Simulation summary

LDA predicts that TiSe3 (space group P21/m) has a lowest optical phonon frequency at Γ (imaginary shown as negative) of 46.88 cm^-1.
r²SCAN predicts that ScLaSi2 (space group Amm2) has a ρ of 4.447 g/cc, an avg. NN distance rNN of 2.711 angstrom, a cell parameter a of 3.837 angstrom, a length of lattice vector b of 4.283 angstrom, a unit-cell edge length c of 10.91 angstrom and a Sc-site bond length averaged over the 7 nearest neighbours of 3.003 angstrom.
HLE17 gives rocksalt BaO (uniaxial strain ∥ [001]: +2.4%, transverse dimensions constant) a computed Eg (direct) of 3.211 eV. Measurements on unstrained BaO (NaCl type, Fm-3m) find a smallest direct gap of 3.98 eV (single crystal, 2 K, direct gap at X point).
PET-OMAD-S (machine-learned potential) gives HfZr2BC (space group C2/c) a cell volume per atom of 15.9 Å3/atom.
MS0 predicts that Zr2N2O (space group C2/m) has a computed bandgap of 2.12 eV.
HSEsol gives K2ThBr6 (space group P-31m) (remark: doubtful: the step to a band edge, which was taken from another method's bands, may not hold here) a computed bandgap of 5.53 eV.
SevenNet-l3i5 (machine-learned potential) gives CaAg5Si (space group P4/mmm) a lowest optical phonon frequency at Γ (imaginary shown as negative) of 33.70 cm^-1.
MS2 gives CaCdSe2 (space group P4/mmm) (remark: doubtful: it includes the strain energy of another functional's geometry) a heat of formation of -1.29 eV atom⁻¹.
PBEsol predicts that Ag3VTe4 (space group P-43m) has a directional harmonic mean hole mass ⟨1/mh*⟩⁻¹ of 0.415 m0, an arithmetic mean of the Voigt and Reuss shear moduli of 8.48 GPa, an E_Hill of 22.48 GPa, a single-crystal elastic constant C11 of 38.22 GPa and a single-crystal elastic constant C12 of 13.14 GPa.
PBEsol predicts that ordered RuGe0.5Si0.5 (space group Fm-3m) has a DOS near EF (about ±0.2 eV) of 0.177 states/eV per atom, a Fermi velocity averaged over the Fermi surface of 8.563 10⁵ m/s, an arithmetic mean of the Voigt and Reuss shear moduli of 102.0 GPa, an E_Hill of 270.5 GPa, a single-crystal elastic constant C11 of 485.7 GPa and a single-crystal elastic constant C12 of 143.8 GPa.
HISS predicts that Ga2NP (space group R3m) ((0001) plane strained biaxially by -1.5%) has an E_strained − E_unstrained of 5.126 meV per atom and an average in-plane normal stress (+ tensile, − compressive) of -4.045 GPa.
PET-OMat-S (machine-learned potential) gives SnCu (space group P6/mmm) a cell volume per atom of 19.7 Å3/atom. Experiment gives SnCu (P63/mmc) a volume of 19.33 Å³/atom (diffraction).
SCAN predicts that VFe3 (space group Pm-3m) (uniaxial strain ∥ [111]: +1%) (remark: doubtful) has a cell volume per atom of 11.8 Å3/atom.
HSE06+D3(BJ) predicts that TiAs2O6H2 (space group P-3) has a cell volume per atom of 11.7 Å3/atom.
SevenNet-0+D3(BJ) (machine-learned potential) predicts that Al2AsPSe8 (space group C2) has a B0 of 27 GPa.
MVS predicts that K2PoI6 (space group I4/m) has a directional harmonic mean hole mass ⟨1/mh*⟩⁻¹ of 0.708 m0.
PBEsol gives Be4Si3CN8 (space group C2) (remark: doubtful: the cell and its end members may not have kept one structure) a mixing energy relative to BeCN2 and BeSiN2 in the I-42d structure of 96.12 meV per atom.
PBEsol predicts that IrB2 (space group Pmmn) has a DOS near EF (about ±0.2 eV) of 0.268 states/eV per atom, an unscreened plasma energy averaged over polarisation directions of 5.434 eV and a product of resistivity and electron mean free path, averaged over directions of 11.04 10⁻¹⁶ Ω m².
r²SCAN predicts that RaPbSeO6 (space group P312) has a static dielectric constant ε0 of 12.7.
PET-OMat-S+D3(BJ) (machine-learned potential) predicts that MgSc2SnN4 (space group I-42m) has a single-crystal elastic constant C44 of 64.48 GPa, a Voigt-Reuss-Hill Poisson ratio ν_VRH of 0.336, a longitudinal sound velocity vl (polycrystalline) of 6.807 km s⁻¹, an aggregate shear-wave velocity VS of 3.380 km s⁻¹ and a Debye temperature (elastic) of 466.1 K.
PBEsol gives Ba2LaNbO6 (space group I4/m) (+1.6% uniaxial strain along [100], other dimensions held) a computed Eg (direct) of 3.222 eV.
PET-OMAD-S (machine-learned potential) predicts that ScVO4 (space group P2/c) has a Debye temperature (elastic) of 578.1 K.
PBEsol predicts that In4N2PSb (space group P3m1) ((0001) plane strained biaxially by -3%) (remark: doubtful) has an E_strained − E_unstrained of 13.38 meV per atom.
PBEsol predicts that Zr2Cu2GeSiP2 (space group P-4m2) (remark: without LO-TO splitting) has a highest optical phonon frequency at Γ of 330 cm^-1.
LDA gives Nb3ZrS5Te3 (space group P3m1) (remark: doubtful: it includes the strain energy of another functional's geometry) a heat of formation of -0.99 eV atom⁻¹.
PBEsol gives HfZr2GeC4 (space group P3m1) (on the lattice of HfZr2SiC4) a computed bandgap of 0.55 eV.
PBEsol predicts that HfTi2SiC4 (space group P3m1) has a lowest optical phonon frequency at Γ (imaginary shown as negative) of 73.33 cm^-1.
SOGGA gives LiInS2 (space group P3m1) an arithmetic mean of the Voigt and Reuss shear moduli of 14.43 GPa, an E_Hill of 39.67 GPa, a single-crystal elastic constant C11 of 101.6 GPa, a single-crystal elastic constant C12 of 42.20 GPa and a single-crystal elastic constant C13 of 27.11 GPa.
DD-RSH-CAM+SOC predicts that 2H-WSe2 (strained +2.25% in shear between [1-100] and [11-20]) has a computed bandgap of 1.41 eV. As measured, unstrained WSe2 (P63/mmc) has a band gap of 1.16 eV (single crystal, indirect, photocurrent spectroscopy).
PBEsol predicts that Ir3Pt (space group P4/mmm) has a resistivity–mean free path product in the basal plane of 4.268 10⁻¹⁶ Ω m² and a ρλ along the c-axis of 6.225 10⁻¹⁶ Ω m².
SevenNet-l3i5 (machine-learned potential) gives InGaPAs (space group P3m1) a heat of formation of -0.29 eV atom⁻¹.
SOGGA11 predicts that ordered Sr0.8Ba0.2S (space group I4/mmm) has a directional harmonic mean hole mass ⟨1/mh*⟩⁻¹ of 0.583 m0.